Calculated properties

## calcium pyrovanadate (#2), (001) plane strained biaxially by +2%
HSEsol results
calculated direct band gap: 4.470 eV
lab value: unstrained Ca2V2O7 (P-1): band gap 2.67 eV (powder, UV-visible absorption edge)

## BaSr2Pb3S6 (C2/m)
DFT-PBEsol results
calculated direct band gap: 1.655 eV

## In₃Ba₃Ge₂SbO₁₄ (#150)
DFT (r2SCAN) results
calculated direct band gap: 3.302 eV

## AlInSc₂N₄ (#65)
hybrid DFT (HSE06) results
calculated direct band gap: 2.075 eV

## CaMgO₂ (#59)
HSEsol results
calculated direct band gap: 5.801 eV

## stannic oxide (#12)
WC results
calculated direct band gap: 1.904 eV
lab value: SnO2 (P42/mnm): band gap 3.6 eV (bulk)

## Mg2Zn3S2Te3 (R3m)
hybrid DFT (HSE06) results
calculated direct band gap: 1.593 eV

## Al₂InN₃ (#119), uniaxial strain ε = -1.5% along [110]
WC results
calculated direct band gap: 1.839 eV

## ReK₂RbO₄ (#82), (001) plane strained biaxially by -0.8%
hybrid DFT (HSE06) results
calculated direct band gap: 3.461 eV
E_strain: 0.518 meV atom⁻¹
direction-averaged in-plane stress σip (positive for tension): -0.525 GPa

## BaAsO₃ (#160)
vdW-DF3-opt1 results
calculated direct band gap: 1.503 eV

## wurtzite beryllia (#186), uniaxial strain ε = +1.2% along [11̄00]
DFT (LDA) results
calculated direct band gap: 7.472 eV
lab value: unstrained BeO (P63mc): band gap 10.59 eV (ground-state structure, not zinc-blende; at Γ)

## CaSn2S3 (I4/mmm), +1.5% uniaxial strain along [100]
DFT (r2SCAN) results
calculated direct band gap: 0.313 eV

## CdZnTe2 (P-4m2)
TM results
calculated direct band gap: 1.177 eV

## Ca₂BN₂I (#166)
hybrid DFT (HSE06) results
calculated direct band gap: 4.120 eV

## Al2Se5 (I4/m), on the lattice of In2Se5
hybrid DFT (HSE06) results
calculated direct band gap: 2.363 eV

## CdAg₂GeSe₂Te₂ (#5), uniaxial strain ε = -1% along [010]
M06-SX results
calculated direct band gap: 0.849 eV

## barium aluminum tantalate (#225), at 15 gigapascals
HLE17 results
calculated direct band gap: 3.879 eV

## aluminium telluride (#9), at 2 gigapascals
M11-L results
calculated direct band gap: 2.066 eV
lab value: Al2Te3 (wurtzite, P63mc) at ambient pressure: optical gap 2.2 eV (300 K)

## ordered Sn₀.₂₅Si₀.₇₅ (#59)
DFT (LDA) results
calculated direct band gap: 0.342 eV

## arsenic(III) selenide (#12)
DFT (LDA) results
calculated direct band gap: 0.569 eV
lab value: As2Se3 (phase not stated): smallest direct gap 2.0 eV (single crystal, 300 K, optical absorption)

## NaCsPH (#156), at 2 gigapascals
GW (G0W0@HSE06) results
calculated direct band gap: 3.243 eV

## alpha-germanium(IV) nitride, uniaxial strain ε = +2.4% along [112̄0]
hybrid DFT (HSE06) results
calculated direct band gap: 3.622 eV

## AuCs₂As (#63), (001) plane strained biaxially by -0.75%
hybrid DFT (HSE06) results
calculated direct band gap: 1.615 eV

## SrBi2O6 (P-31m), at 9 GPa
hybrid DFT (HSE06) results
calculated direct band gap: 3.137 eV